Simulation summary

## triclinic NaKI2Cl4 (P-1)
DFT (r2SCAN) results
mean clamped-ion dielectric constant: 3.059
long-wavelength refractive index n_∞ averaged over polarisation directions: 1.749

## Rb2AgAlCl6 (Fm-3m)
DFT (LDA) results
mean clamped-ion dielectric constant: 3.371
long-wavelength refractive index n_∞ averaged over polarisation directions: 1.836
double refraction (n_e − n_o): 0.000

## rhombohedral ordered Ba0.5Sr0.5I2 (R-3m)
DFT (r2SCAN) results
mean clamped-ion dielectric constant: 3.574
long-wavelength refractive index n_∞ averaged over polarisation directions: 1.890
double refraction (n_e − n_o): 0.000

## monoclinic strontium titanium oxide (P21/m)
r2SCAN+D3(BJ)-ATM results
mean clamped-ion dielectric constant: 3.350
long-wavelength refractive index n_∞ averaged over polarisation directions: 1.830
observed: SrTiO3 (Pm-3m): electronic permittivity 6.1 (refractive index squared), refractive index 2.417 (at 580 nm)

## rhombohedral Al4ZnAs4S (R3m), +1.6% (0001) biaxial strain
DFT (PBEsol) results
remark: doubtful
mean clamped-ion dielectric constant: 8.983
long-wavelength refractive index n_∞ averaged over polarisation directions: 2.997

## CsICl2 (R-3m)
DFT (PBEsol) results
mean clamped-ion dielectric constant: 3.539
long-wavelength refractive index n_∞ averaged over polarisation directions: 1.881
double refraction (n_e − n_o): 0.472
observed: refractive index 1.611 (at 589 nm, in the basal plane, grain immersion in white light)

## monoclinic aluminum orthotantalate (C2/m)
r2SCAN+D3(BJ) results
mean clamped-ion dielectric constant: 3.647
long-wavelength refractive index n_∞ averaged over polarisation directions: 1.910

## tetragonal NaFrSe (P4/nmm)
DFT (PBEsol) results
mean clamped-ion dielectric constant: 4.613
long-wavelength refractive index n_∞ averaged over polarisation directions: 2.148
double refraction (n_e − n_o): -0.008